tungsten mononitride (WN) [P6_3/mmc] was studied in DFT-LDA, where its D(E) averaged from about 0.4 eV below to about 0.4 eV above EF equals 0.335 states/eV per atom.
Within r2SCAN meta-GGA, W7Mo [C2/m] is found to have a D(E) averaged from about 0.4 eV below to about 0.4 eV above EF of 0.449 states/eV per atom.
Within PBE+D3(BJ), a neutral vacant tellurium site (site 3 of 3) in Zr2SeTe3 [P3m1] (supercell of 24 atoms) is found to have a D(E) averaged from about 0.4 eV below to about 0.4 eV above EF of 0.404 states/eV per atom.
Within DFT (PBEsol), tin replacing aluminum in PtCuAl4 [I422] (1 out of 16) is found to have a D(E) averaged from about 0.4 eV below to about 0.4 eV above EF of 0.356 states/eV per atom.
Within DFT (PBEsol), phosphorus replacing carbon in anti-CdI2-type ditantalum carbide (1 out of 9) is found to have a D(E) averaged from about 0.4 eV below to about 0.4 eV above EF of 0.319 states/eV per atom.
Within DFT-LDA, Sb substituting for Ge (next to 3 Co and 6 Ti) in Ti3Co3Ge2Si [P3] (1 in 6) is found to have a D(E) averaged from about 0.4 eV below to about 0.4 eV above EF of 0.786 states/eV per atom.
A neutral vacant selenium site (next to 2 Mo and 1 Ta) in TaWMo2Se8 [Pmm2] (supercell of 24 atoms) was studied in DFT-LDA, where its D(E) averaged from about 0.4 eV below to about 0.4 eV above EF equals 0.226 states/eV per atom.
Within SCAN, Au5Sn [R32] (remark: doubtful) is found to have a D(E) averaged from about 0.4 eV below to about 0.4 eV above EF of 0.252 states/eV per atom.
A neutral vacant niobium site in NbWTe4 [P-6m2] (supercell of 24 atoms) was studied in rev-vdW-DF2, where its D(E) averaged from about 0.4 eV below to about 0.4 eV above EF equals 0.347 states/eV per atom.
Nitrogen replacing carbon in MgCNi3 [R-3m] (1 out of 7) was studied in DFT (PBE) (remark: doubtful), where its D(E) averaged from about 0.4 eV below to about 0.4 eV above EF equals 0.681 states/eV per atom.
A neutral vacant silicon site in Co2ZrSi2 [I4/mmm] (supercell of 25 atoms) was studied in DFT (PBEsol), where its D(E) averaged from about 0.4 eV below to about 0.4 eV above EF equals 0.726 states/eV per atom.
A neutral vacant oxygen site (next to 1 Ti and 2 W) in WTiO4 [Pnc2] (supercell of 24 atoms) was studied in DFT (PBEsol), where its D(E) averaged from about 0.4 eV below to about 0.4 eV above EF equals 0.508 states/eV per atom.
Within DFT-LDA, boron replacing carbon (site 1 of 3) in Hf3Nb3C5 [Cm] (20% B substitution) is found to have a D(E) averaged from about 0.4 eV below to about 0.4 eV above EF of 0.346 states/eV per atom.
Cobalt replacing iron in FeNiAs4 [R-3m] (1 out of 4) was studied in DFT (PBEsol), where its D(E) averaged from about 0.4 eV below to about 0.4 eV above EF equals 0.554 states/eV per atom.
CuMnSb [I-4m2] was studied in DFT (PBEsol), where its D(E) averaged from about 0.4 eV below to about 0.4 eV above EF equals 0.403 states/eV per atom and its largest local magnetic moment (spin contribution) equals 3.833 μB. In experiments on CuMnSb (cubic half-Heusler, F-43m), the ordered moment is 3.9 μB (for Mn).
Within r2SCAN meta-GGA, MgLa6In [P1] is found to have a D(E) averaged from about 0.4 eV below to about 0.4 eV above EF of 1.197 states/eV per atom.
Within r2SCAN meta-GGA, η-MgZn2 [P63/mmc] is found to have a D(E) averaged from about 0.4 eV below to about 0.4 eV above EF of 0.246 states/eV per atom.
Ni3CuAl4 [P4/mmm] was studied in DFT (PBE), where its D(E) averaged from about 0.4 eV below to about 0.4 eV above EF equals 0.327 states/eV per atom.
Within DFT (PBE), magnesium replacing zinc in Ag3Zn2 [R-3m] (1 out of 14) is found to have a D(E) averaged from about 0.4 eV below to about 0.4 eV above EF of 0.286 states/eV per atom.
Within DFT (PBEsol), nitrogen replacing carbon (next to 1 Si and 3 Ta) in TaSiC2 [P3m1] (1 out of 16) is found to have a D(E) averaged from about 0.4 eV below to about 0.4 eV above EF of 0.277 states/eV per atom.
A neutral vacant nitrogen site in In2CN [R-3m] (supercell of 28 atoms) was studied in PW91, where its D(E) averaged from about 0.4 eV below to about 0.4 eV above EF equals 0.365 states/eV per atom.
HfZr [R-3m] was studied in rVV10, where its D(E) averaged from about 0.4 eV below to about 0.4 eV above EF equals 1.516 states/eV per atom.
Within DFT (PBEsol), a neutral titanium-on-gallium antisite defect (site 2 of 2) in D022-TiGa3 (supercell of 36 atoms) is found to have a D(E) averaged from about 0.4 eV below to about 0.4 eV above EF of 0.403 states/eV per atom.
Sn substituting for In (site 1 of 6) in In6N5P [P3m1] (16.7% Sn) was studied in DFT (PBEsol) (remark: doubtful), where its D(E) averaged from about 0.4 eV below to about 0.4 eV above EF equals 0.184 states/eV per atom.